Calculated properties

Crystal & Symmetry & Case & experimental value & Theory & Remark & Result \\
\hline
(110)-oriented FeRh5Ga4 surface & No. 123 & 4.2 Å film & - & SevenNet-0 (machine-learned potential) & - & specific surface energy 1.41 J m-2 \\
2H-CuAlO2 & - & S dopant on an O site, 1 in 16 & - & DFT-r2SCAN & doubtful & substitution energy E_sub 5.00 eV \\
Ca3Pt2Ni7 & No. 166 & neutral vacancy on the Ni sublattice (7-fold site), 36-atom cell, from the pure elements & - & DFT-r2SCAN & doubtful: it includes the strain energy of another functional's geometry & E_f 1.18 eV \\
IrPt2Al4 & No. 12 & - & - & DFT-r2SCAN & - & density of states N(E) averaged over approximately EF ± 0.4 eV 0.129 states/eV per atom \\
(001)-oriented Rb2AgPS4 surface & No. 2 & 10.1 Å film & bulk Rb2AgPS4 (P-1): band gap 2.6 eV (298 K, diffuse reflectance) & DFT-HSE06 & - & computed band-gap energy 3.37 eV \\
Ti2Cu3Al & P63/mmc & (10-10) surface, 12.8 Å film & - & DFT-PBEsol & - & work function 4.00 eV \\
(100)-oriented SrTcO3 surface & No. 12 & 6.1 Å film & - & DFT-HSE06 & - & ionization potential 3.89 eV \\
CaSb2F12 & No. 2 & freestanding sheet, 2 layers & - & MS1 & - & conduction band minimum below the vacuum level 5.37 eV \\
CsSr2SbO5 & No. 71 & - & - & GW (G0W0@r2SCAN) & - & median energy of optical transitions 11.58 eV \\
(110)-oriented Cr2Mn3Al surface & No. 123 & 7.9 Å film & - & PET-OMat-S (machine-learned potential) & - & specific surface energy 2.48 J m-2 \\
Al4AsPSb2 & C2 & - & - & DFT-HSE06 & - & hole effective mass (harmonic mean over directions) 0.301 m0; excess enthalpy over a mechanical mixture of I-42d Al2AsSb and I-42d Al2PSb 1.092 meV/atom \\
Y4HfN5 & I4/m & (110) surface, 5.3 Å film & - & DFT-r2SCAN & - & mean nearest-neighbour distance 2.221 Å; separation of the film's two opposite outermost atomic planes 4.081 Å; minimum interatomic distance 2.130 Å \\
Hf2Au8Zn & Immm & (001) surface, 19.0 Å film & - & DFT-r2SCAN & - & work function 4.25 eV \\
(11-20)-oriented Na5HCl4 surface & No. 166 & 7.8 Å film & - & DFT-r2SCAN & - & specific surface energy 0.37 J m-2 \\
(001)-oriented CmAs surface & No. 225 & 8.7 Å film & - & DFT-PBEsol & doubtful & spin polarisation of the electronic states near the Fermi level 48.35 % \\
LaY4Al5 & No. 123 & neutral vacancy on the Y sublattice (site 2 of 2), 40-atom cell & - & r2SCAN+SOC & - & density of states N(E) averaged over approximately EF ± 0.4 eV 0.510 states/eV per atom \\
Hg3STe2 & I-4m2 & As substituting for S, 1 in 5 & - & PBE0 & - & largest local magnetic moment (spin contribution) 0.224 μ_B \\
(10-10)-oriented Sr2LaTe3 surface & No. 164 & 11.9 Å film & - & DFT-PBEsol & - & work function 3.19 eV \\
Ca2Pd6As3 & No. 189 & - & - & DFT-HSE06 & - & computed band-gap energy 0.00 eV \\
(100)-oriented YZrGe surface & No. 129 & 12.4 Å film & - & DFT-r2SCAN & - & specific surface energy 1.58 J m-2 \\
(100)-oriented In2Al3Sb5 surface & No. 119 & 8.9 Å film & - & DFT-HSE06 & - & specific surface energy 0.53 J m-2 \\
(010)-oriented CrRh5 surface & No. 65 & 11.2 Å film & - & PBEsol+DMFT & - & largest long-lived d-shell local moment in the paramagnetic state 1.459 μ_B; largest equal-time local magnetic moment of any d shell 2.534 μ_B; mass enhancement m*/m 1.746 \\
Ga6Al2N5As3 & P1 & neutral Ga-on-Al antisite (next to 4 N), 32-atom cell, from the pure elements & - & DFT-HSE06 & doubtful: it includes the strain energy of another functional's geometry & E_f 1.44 eV \\
HfNi2Si2 & No. 139 & - & - & DFT-r2SCAN & - & density of states N(E) averaged over approximately EF ± 0.4 eV 0.524 states/eV per atom \\